Computed values

- ordered Cd0.5Zn0.5Te in P3m1, no. 156, -1% axial strain in the [11-20] direction: rev-vdW-DF2 mean atomic volume 32.7 Å^3/atom
- hafnium aluminum carbide Hf3Al3C5 in P6_3/mmc, no. 194, ε_biax = +2% in the (10-10) plane: DFT (PBE) mean atomic volume 12.4 Å^3/atom
- ordered Zr0.5Ti0.5O2 in I-4m2, no. 119, +4.5% biaxial (001) strain at constant perpendicular cell length: rigid-ion Morse (force field) ΔE vs. the undeformed cell 72.44 meV/atom, mean in-plane stress (negative in compression) 17.41 GPa
- lutetium lanthanum ruthenium silicide LuLaRu6Si4 in P6/mmm, no. 191, ε_biax = -2% in the (0001) plane: DFT (r2SCAN) (remark: doubtful) ΔE vs. the undeformed cell 12.52 meV/atom
- magnetite (Fe3O4) in Fd-3m: DFT (PBEsol) mean atomic volume 10.1 Å^3/atom; vs measured: volume 10.58 Å³/atom (diffraction)
- AgCu2Ga in P4/mmm, +3% biaxial strain in the (001) plane: MACE-MPA-0 (machine-learned potential) (remark: doubtful: it relaxed to a cell whose proportions differ from the given one's by over 8%) ΔE vs. the undeformed cell 4.088 meV/atom, mean in-plane stress (negative in compression) 1.639 GPa
- V-Fe-Be compound VFe2Be in Fm-3m, no. 225: TPSS net magnetization 0.22 μB/atom
- body-centered cubic niobium, at p = 4 GPa: DFT (PBEsol) electronic DOS in a window of about ±0.2 eV centered on the Fermi energy 1.430 states/eV per atom, ⟨vF⟩ 5.907 10⁵ m/s, melting temperature 2796 K; vs measured: Nb (Im-3m) at ambient pressure: melting point 2739 K
- vanadium tungsten molybdenum silicide VW2MoSi8 in P2/m, no. 10, ε_biax = -1% in the (010) plane: DFT (r2SCAN) mean atomic volume 13.0 Å^3/atom
- ordered GaP0.5As0.5 in P-4m2, no. 115, lattice parameters set to In2PAs values: DFT (PBE) (remark: doubtful) elastic stiffness c44 30.87 GPa, isotropic Poisson ratio (VRH) -0.026, longitudinal sound speed in the polycrystalline material 3.920 km/s, transverse sound velocity vt of the polycrystalline aggregate 2.807 km/s, Debye characteristic temperature from elastic data 297.8 K
- ordered Zr0.5Ti0.5Se2 in P2/m, no. 10, ε_biax = +2.4% in the (100) plane: r²SCAN+D3(BJ) ΔE vs. the undeformed cell 11.06 meV/atom, mean in-plane stress (negative in compression) 3.135 GPa
- Pd-Cu-Sn compound PdCuSn8 in C222, no. 21: PET-MAD-S 1.6 (machine-learned potential) formation energy from the elements 0.00 eV/atom
- indium gallium aluminum antimonide In2Ga2AlSb5 in R3m, no. 160: PET-OMat-S (machine-learned potential) G_VRH 21.85 GPa, isotropic Young's modulus in the Voigt–Reuss–Hill (VRH) scheme 55.78 GPa
- tungsten niobium chromium nitride W2NbCrN4 in P3m1, no. 156, ε_biax = +2% in the (0001) plane: DFT (PBEsol) mean atomic volume 9.9 Å^3/atom
- Ba2RuTiO6 in P4/mmm: DFT (PBEsol) (remark: doubtful) net magnetization 0.03 μB/atom
- MnP-type chromium phosphide: MACE-MPA-0 (machine-learned potential) mean atomic volume 12.2 Å^3/atom; vs measured: volume 12.47 Å³/atom (diffraction)